Simulation summary

Crystal & Symmetry & System & Functional & Remark & Result & experiment \\
\hline
TiAu2 & I4/mmm & +1.6% biaxial strain in the (001) plane & PBE & - & N(E) within ~0.2 eV of E_F 0.576 states/eV per atom; Fermi-surface average of v_F 2.086 10⁵ m/s; electron spin polarization in an energy window around E_F 40.99 %; highest spin moment of any atom 0.244 Bohr magnetons; energy difference ΔE with respect to the unstrained lattice 6.316 meV/atom; mean in-plane stress (negative in compression) 3.551 GPa & - \\
NiIrRu & I4mm & - & PBEsol & - & ΔH_f 0.06 eV/atom & - \\
Pt3PdGe2Si2 & Pm & - & PET-MAD-S 1.6 (machine-learned potential) & - & Voigt–Reuss–Hill shear modulus 56.85 GPa; Hill Young's modulus E_H 151.2 GPa; isotropic Poisson ratio (VRH) 0.329; isotropic aggregate V_P 4.353 km/s; speed of sound (shear waves, polycrystal) 2.196 km/s; Debye temperature Θ_D from the average sound velocity 292.6 K & - \\
MoFeNi2P2 & Amm2 & +2% biaxial strain in the (001) plane & SevenNet-0 (machine-learned potential) & - & average volume per atom 12.0 Å³/atom & - \\
Pt₅IrGeSi₅ & Pm & - & PET-OMat-S (machine-learned potential) & without LO-TO splitting & highest phonon wavenumber at q = 0 (without LO–TO splitting) 409 cm⁻¹ & - \\
MgI2 & - & sheet, +1.6% uniaxial strain in its plane, at right angles to a shortest lattice vector & MACE-MPA-0 (machine-learned potential) & - & energy difference ΔE with respect to the unstrained lattice 1.089 meV/atom; uniaxial stress as force per unit width (positive for tension) 0.417 N/m & - \\
zinc-blende cadmium monosulfide & F4̄3m & at 4 GPa & PBE & - & average electron effective mass 0.13 m_e & CdS (hexagonal, P63mc) at ambient pressure: electron mass = 0.21 m_e \\
Cd2SeSO8 & Amm2 & - & mBJ & - & average electron effective mass 0.59 m_e & - \\
barium metatitanate & Amm2 & uniaxial [100] strain of +4.5% & HSE06 & - & theoretical E_g^dir 3.856 eV & unstrained BaTiO3 (P4mm): smallest direct gap = 3.05 eV (298 K, optical absorption) \\
ZnGeHf2P4 & I-4 & - & PBE & - & density ρ 5.429 g/cm3; mean distance to the closest neighbouring atom 2.462 Å; a-axis lattice constant 5.778 Å; c 11.34 Å; avg. NN distance at the Hf site (4 neighbors) 2.522 Å & - \\
ZnCd₂Te₃ & Imm2 & -3% (010) biaxial strain & PBEsol & doubtful & energy difference ΔE with respect to the unstrained lattice 13.89 meV/atom & - \\
SnZrO3 & R3m & - & PBEsol & without LO-TO splitting & highest phonon wavenumber at q = 0 (without LO–TO splitting) 584 cm⁻¹ & - \\
nickel monosilicide & Pmmn & - & PBEsol & - & N(E) within ~0.2 eV of E_F 0.273 states/eV per atom; Fermi-surface average of v_F 5.899 10⁵ m/s; energy relative to the P213 phase -42.90 meV/atom & - \\
Ga₃N₂Sb & P3m1 & +0.75% (0001) biaxial strain & LDA+SOC & - & theoretical E_gap 0.00 eV & - \\
TiSiC₂ & P3m1 & - & PBEsol & - & lowest q = 0 optical phonon frequency ν_opt (minus sign if imaginary) 91.58 cm⁻¹; ⟨ε_∞⟩ 12.87; long-wavelength refractive index n_∞ averaged over polarisation directions 3.587 & - \\
Ti3Cr2N5 & C2/m & - & rVV10 & - & theoretical E_gap 0.00 eV & - \\
Ag₄Zr₃Ge₂ & P6̄2m & - & PBE & - & a-axis lattice constant 6.942 Å; c 4.066 Å; density ρ 8.320 g/cm3; mean distance to the closest neighbouring atom 2.723 Å; shortest Ge nearest-neighbour distance 2.614 Å; longest Ge bond length in the first coordination shell 2.910 Å & - \\
MoW₂Ta₂S₁₀ & - & two-dimensional structure & r²SCAN & - & ΔH_f -1.04 eV/atom & - \\
CoPdCu & P-3m1 & -1.5% biaxial strain in the (0001) plane & WC & - & net magnetization 0.63 μ_B/atom & - \\
ordered CdS₀.₂₅Se₀.₅Te₀.₂₅ & P3m1 & - & PBEsol & doubtful & Voigt–Reuss–Hill shear modulus 12.24 GPa; Hill Young's modulus E_H 33.96 GPa; single-crystal elastic constant C11 66.28 GPa; single-crystal elastic constant C12 46.22 GPa; single-crystal elastic constant C13 37.11 GPa; single-crystal elastic constant C33 77.51 GPa & - \\
RuMnAs & P6̄2m & +1.5% (0001) biaxial strain & PBEsol & - & average volume per atom 14.4 Å³/atom & unstrained RuMnAs (P-62m): volume = 14.76 Å³/atom (diffraction) \\
HgTe & I-4m2 & - & r²SCAN & - & N(E) within ~0.2 eV of E_F 0.361 states/eV per atom; Fermi-surface average of v_F 11.72 10⁵ m/s & - \\
Fe7Co & Im-3m & -3% uniaxial strain along [110] & MEAM (force field) & - & average volume per atom 11.5 Å³/atom & - \\
MoTaC₂ & P6̄m2 & at 3 GPa & PBE & - & density of states at the Fermi level 0.366 states/eV per atom; Fermi-surface average of v_F 4.741 10⁵ m/s & - \\